Formula, Space group, expt., Functional, Remark, Result
calcite-type VBO3, -, "saturation moment per atom = 0.362 μB (single crystal, static magnetisation)", r²SCAN+rVV10, -, site magnetic moment (max.) 1.59 μ_B; net magnetization 0.53 T
L21 Co2ZnGe, -, -, r2SCAN meta-GGA, -, site magnetic moment (max.) 0.76 μ_B; net magnetization 0.00 T; magnitude of the spin polarisation P at the Fermi energy 0.0 %; energy of the lowest non-ferromagnetic order relative to the ferromagnetic state -33 meV per magnetic atom
SrEu2Cl6, P-62m, -, r2SCAN meta-GGA, -, site magnetic moment (max.) 6.88 μ_B; net magnetization 0.72 T; energy of the lowest non-ferromagnetic order relative to the ferromagnetic state 1 meV per magnetic atom
AgF2, C2/c, AgF2 (Pbca): ordered moment = 0.7 μB (for Ag), r2SCAN meta-GGA, -, site magnetic moment (max.) 0.36 μ_B; net magnetization 0.00 T; energy of the lowest non-ferromagnetic order relative to the ferromagnetic state -36 meV per magnetic atom
Th2Co15Cu2 intermetallic, "R-3m, No. 166", -, DFT (PBE), -, site magnetic moment (max.) 1.57 μ_B; net magnetization 0.95 T; magnitude of the spin polarisation P at the Fermi energy 70 %; energy of the lowest non-ferromagnetic order relative to the ferromagnetic state 87 meV per magnetic atom
Rb6Mn7F20, C2/m, -, r²SCAN+U, -, site magnetic moment (max.) 4.26 μ_B; net magnetization 0.00 T; energy of the lowest non-ferromagnetic order relative to the ferromagnetic state -26 meV per magnetic atom
cubic Laves phase GdRh2, -, saturation moment per atom = 2.27 μB (cubic Laves), r2SCAN meta-GGA, -, site magnetic moment (max.) 7.13 μ_B; net magnetization 1.54 T; magnitude of the spin polarisation P at the Fermi energy 5 %; energy of the lowest non-ferromagnetic order relative to the ferromagnetic state 17 meV per magnetic atom
LaMg, Fd-3m, -, r2SCAN meta-GGA, -, site magnetic moment (max.) 0.51 μ_B; net magnetization 0.19 T; magnitude of the spin polarisation P at the Fermi energy 83 %; energy of the lowest non-ferromagnetic order relative to the ferromagnetic state 50 meV per magnetic atom
InUNS2, "P4/nmm, No. 129", -, r2SCAN meta-GGA, the magnetic order is undecided, site magnetic moment (max.) 1.45 μ_B; net magnetization 0.20 T; magnitude of the spin polarisation P at the Fermi energy 82 %; energy of the lowest non-ferromagnetic order relative to the ferromagnetic state 0.0 meV per magnetic atom
strontium manganese oxide Sr2Mn2O5, "Pbam, No. 55", "ordered moment = 3.44 μB (for Mn, at 20 K, by neutron diffraction, on a powder)", DFT (PBE), -, site magnetic moment (max.) 2.90 μ_B; net magnetization 0.00 T; energy of the lowest non-ferromagnetic order relative to the ferromagnetic state -124 meV per magnetic atom
copper aluminum oxide CuAl3O6, "R3, No. 146", -, DFT (PBE), -, site magnetic moment (max.) 0.91 μ_B; net magnetization 0.00 T; energy of the lowest non-ferromagnetic order relative to the ferromagnetic state -1 meV per magnetic atom
beryllium manganese chloride BeMnCl4, "Pc, No. 7", -, r²SCAN+U, -, site magnetic moment (max.) 4.37 μ_B; net magnetization 0.00 T; energy of the lowest non-ferromagnetic order relative to the ferromagnetic state -1.1 meV per magnetic atom
Mn2HfMoO6, R3, -, r²SCAN+U, -, site magnetic moment (max.) 4.17 μ_B; net magnetization 0.20 T; energy of the lowest non-ferromagnetic order relative to the ferromagnetic state -47 meV per magnetic atom
CsKFe2S4, Cmc21, -, r2SCAN meta-GGA, -, site magnetic moment (max.) 3.27 μ_B; net magnetization 0.00 T; energy of the lowest non-ferromagnetic order relative to the ferromagnetic state -601 meV per magnetic atom
silver manganese oxide AgMn2O4, "Imma, No. 74", -, r²SCAN+U, -, site magnetic moment (max.) 3.52 μ_B; net magnetization 1.01 T; energy of the lowest non-ferromagnetic order relative to the ferromagnetic state 8.5 meV per magnetic atom
Mn7As8, P-3m1, -, r2SCAN meta-GGA, -, site magnetic moment (max.) 3.65 μ_B; net magnetization 1.04 T; magnitude of the spin polarisation P at the Fermi energy 23 %; energy of the lowest non-ferromagnetic order relative to the ferromagnetic state 53 meV per magnetic atom
iron scandium niobium oxide Fe2ScNbO6, "P1, No. 1", -, r²SCAN+U, -, site magnetic moment (max.) 3.40 μ_B; net magnetization 0.00 T; energy of the lowest non-ferromagnetic order relative to the ferromagnetic state -23 meV per magnetic atom
CoNi2Al4 intermetallic, "P4/mmm, No. 123", -, r2SCAN meta-GGA, -, site magnetic moment (max.) 0.61 μ_B; net magnetization 0.00 T; magnitude of the spin polarisation P at the Fermi energy 0.0 %; energy of the lowest non-ferromagnetic order relative to the ferromagnetic state -11 meV per magnetic atom
LiMn2O2(PO4), "P-1, No. 2", -, r²SCAN+U, -, site magnetic moment (max.) 3.25 μ_B; net magnetization 0.00 T; energy of the lowest non-ferromagnetic order relative to the ferromagnetic state -37 meV per magnetic atom
potassium vanadium oxide KV3O6, "P-1, No. 2", -, r²SCAN+U, the magnetic order is undecided, site magnetic moment (max.) 1.38 μ_B; net magnetization 0.33 T; energy of the lowest non-ferromagnetic order relative to the ferromagnetic state 0.0 meV per magnetic atom
LiV2O4, Fd-3m, -, r2SCAN meta-GGA, -, site magnetic moment (max.) 1.17 μ_B; net magnetization 0.51 T; magnitude of the spin polarisation P at the Fermi energy 99 %; energy of the lowest non-ferromagnetic order relative to the ferromagnetic state 11 meV per magnetic atom
Ba2FeRuO6, Fm-3m, -, r²SCAN+U, -, site magnetic moment (max.) 3.98 μ_B
alpha-Na2Ti3Cl8, -, -, DFT (PBE), -, site magnetic moment (max.) 1.39 μ_B; net magnetization 0.00 T; magnitude of the spin polarisation P at the Fermi energy 0.0 %; energy of the lowest non-ferromagnetic order relative to the ferromagnetic state -6 meV per magnetic atom
zinc cobalt titanium nitride ZnCo2Ti3N3, "P4/mmm, No. 123", -, r2SCAN meta-GGA, -, site magnetic moment (max.) 1.05 μ_B; net magnetization 0.00 T; magnitude of the spin polarisation P at the Fermi energy 0.0 %; energy of the lowest non-ferromagnetic order relative to the ferromagnetic state -59 meV per magnetic atom